At the GGA-PBEsol level, PtLiGe2 (space group Pnnm) shows a volume of 15.7 Å³ per atom.
At the PBE+D3(BJ) level, Hf₅S₆Se₄ (space group P3m1, No. 156) (-1% (0001) biaxial strain) shows a volume of 22.2 Å³ per atom.
Experiment gives unstrained IrO2 (P42/mnm) a volume of 10.68 Å³/atom (diffraction). At the vdW-DF-C09 level, IrO2 (space group P42/mnm) (-1.5% biaxial strain in the (001) plane) shows a volume of 10.4 Å³ per atom.
According to GGA-PBEsol, the Ti-Nb-W-Co compound TiNbW₂Co₈ (space group P3m1, No. 156) (+1.5% (112̄0) biaxial strain) has a volume of 12.0 Å³ per atom.
As measured, Cs2O (R-3m) has a volume of 33.10 Å³/atom (diffraction). At the PBE+D3 level, anti-CdCl2-type Cs2O (space group R-3m) shows a volume of 35.3 Å³ per atom.
At the DFT-LDA level, SnAsGe₂ (space group Pmm2, No. 25) (under 4 GPa) shows a volume of 19.4 Å³ per atom.
According to PBE+D3(BJ), indium gallium telluride (InGa₃Te₄) (space group P3m1, No. 156) (ε_[11̄00] = +2%, uniaxial) has a volume of 31.4 Å³ per atom.
At the rev-vdW-DF2 level, lithium gold antimonide (LiAuSb) (space group P4₂22, No. 93) shows a volume of 23.2 Å³ per atom.